DFT results

Compound	Symmetry	System	experimental value	Functional	Result
NaI	Fm-3m	-	longitudinal speed of sound = 2.72 km/s (298 K), transverse speed of sound = 1.518 km/s (NaCl structure, polycrystal, derived from elastic constants and density, VRH average), Debye temperature = 164 K (rocksalt, calorimetric, low-temperature limit)	PBE	longitudinal speed of sound in a polycrystal 2.728 km/s; transverse speed of sound in a polycrystal 1.535 km/s; elastic Debye temperature 155.9 K
GaAl$_2$P$_3$	P3m1, No. 156	-	-	GW (G₀W₀@LDA)	theoretical smallest direct gap 2.958 eV
SiC	P3m1, No. 156	-	SiC (R3m): volume = 10.33 Å³/atom (diffraction)	PBEsol	volume 10.8 Å³/atom
ordered Hf$_{0.5}$Zr$_{0.5}$C	P4/mmm, No. 123	on the lattice of HfTaC2	-	PBEsol	phonon-limited resistivity at 300 K 10.9 μΩ cm